Measurements on unstrained ZrN (Fm-3m) find a volume of 11.99 Å³/atom (diffraction). PBE gives rock-salt zirconium nitride (uniaxial strain ε = +2% along [111]) an average volume per atom of 12.4 Å³ per atom.
In experiments on SrZrO3 (Pnma), the volume is 13.79 Å³/atom (diffraction). PBE gives cubic SrZrO3 (space group Pm-3m) an average volume per atom of 14.5 Å³ per atom.
SevenNet-l3i5 (machine-learned potential) gives MgSnZn2O4 (magnesium tin zinc oxide) (space group C2/m) an average volume per atom of 12.1 Å³ per atom.
When Pd (Fm-3m) at ambient pressure is measured, the volume is 14.75 Å³/atom (diffraction). GFN1-xTB (tight binding) predicts that palladium (at 7.5 GPa) has an average volume per atom of 15.1 Å³ per atom.
Measurements on Bi2Te2S (R-3m) find a volume of 32.48 Å³/atom (diffraction). PBE+D3(BJ) predicts that Bi2Te2S (space group R3m) has an average volume per atom of 30.5 Å³ per atom.
optB88-vdW predicts that HfTi4NbC6 (hafnium titanium niobium carbide) (space group P3m1) has an average volume per atom of 10.9 Å³ per atom.
rev-vdW-DF2 predicts that PbGeCTe (space group R3m) has an average volume per atom of 21.7 Å³ per atom.
As measured, LaAlO3 (Pm-3m) has a volume of 11.11 Å³/atom (diffraction). RPBE gives LAO (space group R-3) an average volume per atom of 13.1 Å³ per atom.
In the lab, unstrained Ga2O3 (C2/m) shows a volume of 10.44 Å³/atom (273 K, diffraction). PBEsol gives alpha-Ga2O3 (space group R-3c) (-2% uniaxial strain along [0001]) an average volume per atom of 9.6 Å³ per atom.
PBE predicts that TaWMo2Si8 (space group I-4m2) (+1% biaxial strain in the (001) plane) has an average volume per atom of 14.1 Å³ per atom.
PBE+D3(BJ) predicts that W2Mo2SeS7 (space group Cm) (+2% biaxial strain in the (100) plane) has an average volume per atom of 18.2 Å³ per atom.
PBEsol predicts that In5N2As3 (space group C2) (biaxially strained by -1.5% in the (001) plane) has an average volume per atom of 21.8 Å³ per atom.